Band gap, by material and method

orthorhombic ZnAs. Calculations give 3.22 eV with CAM-B3LYP, on the r²SCAN structure, 0.18 eV with DFT-LDA, 0.90 eV with HSE06 hybrid DFT, 0.22 eV with vdW-DF3-opt2, 0.87 eV with GW (G₀W₀@r²SCAN), 0.21 eV with DFT (PBEsol), 0.62 eV with r2SCAN meta-GGA and 1.01 eV with mBJ. Experiment gives 0.9 eV (diffuse reflectance).

C10H8 (P21/c). Calculations give 5.43 eV with DD-RSH-CAM, 3.22 eV with r²SCAN+D3(BJ)-ATM, 2.98 eV with PBEsol+D3(BJ), 2.94 eV with DFT-LDA, 2.91 eV with vdW-DF3-opt2, 3.21 eV with r²SCAN+D3(BJ), 4.00 eV with HSE06+D3 and 3.83 eV with HSE06 hybrid DFT. Measurements give 3.9 eV (optical gap, lowest singlet exciton) and 5.0 eV (lower end of the quoted range of measured gaps).

matlockite-type LaOI. Calculations give 3.98 eV with LAK, 3.83 eV with r2SCAN meta-GGA, 3.30 eV with DFT (PBEsol), 3.36 eV with DFT (PBE), 5.38 eV with HSE06@PBE, 6.13 eV with PBE0@PBE, 4.73 eV with HSEsol and 3.36 eV with PBE+D3(BJ). In the lab it is 4.82 eV (optical gap, powder, diffuse reflectance edge).

CrGeTe3 (R-3). Calculations give 0.83 eV with HSE06 hybrid DFT, 0.00 eV with DFT (PBEsol), 0.40 eV with DFT (PBE), 0.00 eV with DFT-LDA, 0.17 eV with rev-vdW-DF2, 0.47 eV with r2SCAN meta-GGA, 0.41 eV with optB88-vdW and 0.22 eV with rVV10. Measurements give 0.6 eV (indirect, approximate).